monoclinic GaAlP2 in C2/m by r2SCAN+D3(BJ) → volume 20.4 Å³ per atom
rhombohedral CSi3Ge4 in R3m by r2SCAN meta-GGA → volume 19.1 Å³ per atom
orthorhombic InSe in Pnnm by optB88-vdW → volume 27.6 Å³ per atom
monoclinic Cr6AlGa2C3 in C2/m by r2SCAN meta-GGA (remark: doubtful) → volume 11.6 Å³ per atom
Ba2PdAuP2 in P-6m2, at 6 GPa by MS-PBEl → volume 23.3 Å³ per atom
BaPbSe2 in P4/mmm by r2SCAN meta-GGA → volume 33.1 Å³ per atom
monoclinic AlIn3S2Se4 in Cm by r2SCAN meta-GGA → volume 32.2 Å³ per atom
tetragonal HgTe in P4_2/mnm by r2SCAN meta-GGA → volume 37.5 Å³ per atom [observed: HgTe (F-43m): volume 33.50 Å³/atom (diffraction)]
rhombohedral Cu5Pb in R32 by HSE06 hybrid DFT → volume 14.3 Å³ per atom
rhombohedral YInSe2 in R3m by HSE06 hybrid DFT → volume 28.9 Å³ per atom
KF in Fm-3m, +1.6% biaxial strain in the (111) plane by SCAN → volume 18.8 Å³ per atom [observed: unstrained KF (Fm-3m): volume 19.11 Å³/atom (diffraction)]
monoclinic Zr6InGa2N3 in C2/m by r2SCAN+rVV10 → volume 16.4 Å³ per atom
orthorhombic La3Zn2Ge in Cmmm by HSE06 hybrid DFT → volume 26.9 Å³ per atom
antifluorite Li2O, under uniaxial strain of +2.4% in the [110] direction by PBEsol+D3 → volume 8.0 Å³ per atom [observed: unstrained Li2O (Fm-3m): volume 8.23 Å³/atom (diffraction)]
Mg2CdTe3 in Cmc21 by GGA-PBEsol → volume 33.6 Å³ per atom
tetragonal HfTa2N in P4/nmm by vdW-DF-cx → volume 15.0 Å³ per atom
tetragonal CsLiSe in P4/nmm by SCAN → volume 29.0 Å³ per atom
cubic Sr2YFeO6 in Fm-3m by LAK (remark: not the ground state) → volume 13.3 Å³ per atom
hexagonal Hf6PtAl2 in P-62m by r2SCAN+SOC → volume 20.1 Å³ per atom
tetragonal Ag4In in I4/m by r2SCAN meta-GGA → volume 18.1 Å³ per atom
hexagonal KCl in P6_3/mmc by PET-OMat-S (machine-learned potential) → volume 39.9 Å³ per atom [observed: KCl (Fm-3m): volume 31.08 Å³/atom (298 K, diffraction)]
monoclinic Zn2Sn2S3Se in Cm by r2SCAN meta-GGA (remark: doubtful: it relaxed to a cell whose proportions differ from the given one's by over 8%) → volume 27.3 Å³ per atom
Au5In in C2/m by GGA-PBEsol → volume 17.6 Å³ per atom
beta-RbSiH3 by WC → volume 17.0 Å³ per atom